We ran HSE12s on Zr3AlO (space group Cmcm) and found that its density of states N(E) averaged over approximately EF ± 0.4 eV is 0.454 states/eV per atom.
When Co8Ge (space group I4/mmm) is calculated with DFT (LDA), the density of states N(E) averaged over approximately EF ± 0.4 eV is 1.224 states/eV per atom, the spin polarization near EF is -44.16 % and the maximum spin magnetic moment on a single atom is 1.399 μ_B.
We ran DFT (r2SCAN) on a (001)-oriented Nb3MoRu surface (space group Cmcm) (9.0 Å thick) and found that its density of states N(E) averaged over approximately EF ± 0.2 eV is 0.759 states/eV per atom.
We ran DFT (PBEsol) on Au substituting for Mg (site 4 of 5) in Mg12In3Ga (space group P4/mmm) (1 in 48) and found that its substitution energy E_sub is -0.78 eV.
We ran DFT (r2SCAN) on scandium-site lutetium in ScRhCu4 (space group F-43m) (site fraction 1/4) and found that its density of states N(E) averaged over approximately EF ± 0.4 eV is 0.584 states/eV per atom.
In experiments on AlN (P63mc), the volume is 10.43 Å³/atom (diffraction). We ran DFT (r2SCAN) on AlN (space group Fm-3m) and found that its volume is 8.2 A^3/atom.
When Ca6Si2NF (space group Fm-3m) is calculated with r2SCAN+SOC, the ΔEf is -1.24 eV atom⁻¹.
We ran DFT (PBEsol) on a (110)-oriented AuSn surface (space group Pnma) (9.9 Å thick) and found that its mean nearest-neighbour (NN) spacing is 2.778 Å, its film thickness (nucleus to nucleus) is 8.797 Å and its minimum atomic pair distance r_min is 2.767 Å.